Computed values

| Compound | Space group | Theory | Volume [Å³/atom] | experimental value |
|---|---|---|---|---|
| NaAuO2 | C2/m | DFT (r2SCAN) | 13.5 | - |
| Na3AgIn2 | Fd-3m | DFT (r2SCAN) | 26.5 | volume 26.87 Å³/atom (diffraction) |
| Br<sub>3</sub>GeIRb<sub>2</sub> | Cm | DFT (r2SCAN) | 39.1 | - |
| double perovskite Ba<sub>2</sub>NbO<sub>6</sub>Yb | - | DFT (r2SCAN) | 14.8 | - |
| As<sub>2</sub>KPdTl | Cmcm | r2SCAN+rVV10 | 26.4 | - |
| Ga<sub>2</sub>MgTe<sub>4</sub> | I-4 | rev-vdW-DF2 | 32.4 | - |
| Cs<sub>3</sub>Ge<sub>3</sub>LuO<sub>9</sub> | Cmcm | DFT (r2SCAN) | 19.2 | - |
| PdPtZn2 | P4/mmm | DFT (r2SCAN) | 14.0 | - |
| Mg<sub>2</sub>Pd | Pnma | DFT (LDA) | 16.7 | - |
| PtScZn | Cmcm | DFT (r2SCAN) | 17.1 | - |
| MgGa2 | Imma | DFT (r2SCAN) | 18.5 | MgGa2 (P63/mmc): volume 19.01 Å³/atom (diffraction) |
| B<sub>16</sub>Ho<sub>3</sub>NaNi<sub>4</sub> | I-4m2 | DFT (PBEsol) | 9.8 | - |
| Ca<sub>3</sub>CuNa<sub>2</sub>Sb<sub>3</sub> | Amm2 | hybrid DFT (HSE06) | 26.9 | - |
| BaOSnTe | P4/nmm | DFT (r2SCAN) | 30.0 | - |
| CdGeTe<sub>4</sub>Tl<sub>2</sub> | I-42m | r2SCAN+rVV10 | 31.6 | volume 31.08 Å³/atom (175 K, diffraction) |
| BiK | Pmma | r2SCAN+rVV10 | 34.5 | - |
| KAuTe | Pmma | BEEF-vdW | 39.2 | KAuTe (P63/mmc): volume 30.36 Å³/atom (diffraction) |
| CsTaTe3 | P63/mmc | optB86b-vdW | 35.1 | - |
| Cl<sub>2</sub>I<sub>3</sub>Sc | C2/c | r2SCAN+rVV10 | 38.4 | - |
| KBaCu4As4 | Cmmm | r2SCAN+rVV10 | 19.2 | - |
| AgB2 | P6/mmm | DFT (PBEsol) | 10.3 | - |
| ErPO4 (erbium orthophosphate) | Cmcm, No. 63 | DFT (r2SCAN) | 11.7 | ErPO4 (I41/amd): volume 11.73 Å³/atom (diffraction) |
| CuNaSe<sub>3</sub>Zr | Pnma | hybrid DFT (HSE06) | 22.7 | - |
| CuLuPbSSe<sub>2</sub> | Pnma | DFT (r2SCAN) | 23.1 | - |